Computed values

HSE06+BSE predicts that ScAlCO (P63mc) has a 589 nm refractive index with excitonic contributions included of 3.018. AM05 predicts that Sr2Au (Cmce) (remark: doubtful: it relaxed to a cell whose proportions differ from the given one's by over 8%; without LO-TO splitting) has a maximum zone-center phonon frequency (no LO-TO splitting) of 121 1/cm. N12-SX gives Rb3Na3As2 (R-3m) a theoretical band gap of 0.52 eV. HSE06 predicts that MgZn3S3Te (P3m1) has a V/N of 22.8 Å³ per atom. LDA gives In2GaAl3As6 (P31m) (remark: doubtful: it includes the strain energy of another functional's geometry) a ΔEf of -0.34 eV atom⁻¹. rSCAN predicts that InRh2Si (P4/mmm) has a N(E) within ~0.2 eV of EF of 0.306 states/eV per atom and an average vF of 5.910 10⁵ m/s. PBEsol predicts that Hg5S4Te (I-4m2) has a K0 of 56 GPa. SevenNet-l3i5 (machine-learned potential) gives Zr2CuSn (P4/mmm) a ΔEf of -0.32 eV atom⁻¹. M06-SX predicts that RbAsS2 (Cc) ((010)-plane biaxial strain: +1%) has a theoretical band gap of 3.07 eV. r²SCAN gives Ca2Ag3In (Cm) a N(E) within ~0.4 eV of EF of 0.496 states/eV per atom and a maximum zone-centre phonon frequency ω_max of the modelled cell of 186.6 1/cm. r²SCAN predicts that Sr2SbSnP (P21/m) has a ΔEf of -0.94 eV atom⁻¹. PET-MAD-S 1.6 (machine-learned potential) gives SnCd3S2Se2 (R3m) a frequency of the lowest Γ-point optical mode (negative values denote imaginary frequencies) of 47.94 1/cm. PET-OMat-S (machine-learned potential) gives YRu2RhB2 (Cmmm) a ΔEf of -0.56 eV atom⁻¹. AM05 predicts that strontium pyrotantalate (Sr2Ta2O7) (Cmcm) (pressure: 20 GPa) has a theoretical band gap of 2.70 eV. Experiment gives Sr2Ta2O7 (Cmcm) at ambient pressure a band gap of 4.6 eV. r²SCAN gives Cs3La2ScS6 (Cm) (remark: doubtful) a harmonic mean of the directional hole effective masses of 0.953 m_0. r2SCAN+D3(BJ)-ATM predicts that NaAgAl2S2Te2 (C2) has a V/N of 25.8 Å³ per atom. MACE-MPA-0 (machine-learned potential) gives Ti2MnIr2CuGa2 (P-4m2) a V/N of 14.1 Å³ per atom. r²SCAN gives Mn2FeAl (P4/mmm) (with the lattice vectors of Mn2FeGa) (remark: doubtful: it relaxed to a cell whose proportions differ from the given one's by over 8%; without LO-TO splitting) a maximum zone-center phonon frequency (no LO-TO splitting) of 339 1/cm. PET-MAD-S 1.6 (machine-learned potential) gives SnCdS2 (P-3m1) a shear modulus (VRH average) of 25.19 GPa, a VRH Young's modulus of 66.75 GPa, an elastic stiffness constant C11 of 91.46 GPa, an elastic stiffness constant C12 of 42.12 GPa, an elastic stiffness constant C13 of 44.55 GPa and an elastic stiffness constant C33 of 137.3 GPa. LDA predicts that mercury telluride (HgTe) (P42/mnm) ((001)-plane biaxial strain: +1%) has a V/N of 35.9 Å³ per atom. In the lab, unstrained HgTe (F-43m) shows a volume of 33.85 Å³/atom (diffraction). r²SCAN predicts that YNiBi (P63/mmc) (remark: doubtful: the k-mesh, or the interpolation on it, may be too coarse) has a N(E) within ~0.2 eV of EF of 0.360 states/eV per atom. GAM predicts that Be2GeSiP4 (I-4) has a ΔEf of -0.05 eV atom⁻¹. r2SCAN+rVV10 predicts that Y2RuNiZn (Imm2) (ε_biax = +2% in the (001) plane, all other strains zero) has a N(E) within ~0.2 eV of EF of 0.649 states/eV per atom, a strain energy per atom of 10.44 meV per atom and a direction-averaged in-plane stress σip (positive for tension) of 4.162 GPa. SevenNet-0 (machine-learned potential) predicts that CsTlO2 (R-3m) (ε_biax = -2.25% in the (0001) plane, all other strains zero) has a strain energy per atom of 9.595 meV per atom and a direction-averaged in-plane stress σip (positive for tension) of -3.784 GPa. optPBE-vdW predicts that La2GaSi2 (P4/mbm) has a ΔEf of -0.64 eV atom⁻¹. r²SCAN gives Pb4CdS5 (R-3m) an effective mass of electrons of 0.28 m_0. r²SCAN gives MgBePb2P4 (I-4) (remark: doubtful) an effective mass of electrons of 0.22 m_0. r²SCAN predicts that NaIrTe2 (P63/mmc) ((0001)-plane biaxial strain: -0.75%) (remark: without LO-TO splitting) has a maximum zone-center phonon frequency (no LO-TO splitting) of 185 1/cm. HSE06 predicts that Zr4AuGe (I422) has an elastic stiffness constant C33 of 155.3 GPa, an elastic stiffness constant C44 of 59.87 GPa, a Poisson's ratio (Voigt–Reuss–Hill average) of 0.390, a longitudinal sound velocity vl (polycrystalline) of 4.397 km s⁻¹, a polycrystalline shear wave velocity of 1.868 km s⁻¹ and a Debye characteristic temperature from elastic data of 229.4 K. vdW-DF2 predicts that InLaTe2 (R3m) has a V/N of 42.8 Å³ per atom. PBEsol gives MnCr2Se4 (P-1) ((001)-plane biaxial strain: -1%) a longest Mn bond length in the first coordination shell of 2.599 Å and an εzz (z normal to the (001) plane) of 0.903 %. LDA predicts that ZrVCu2Ge4 (P4mm) has a N(E) within ~0.2 eV of EF of 0.293 states/eV per atom.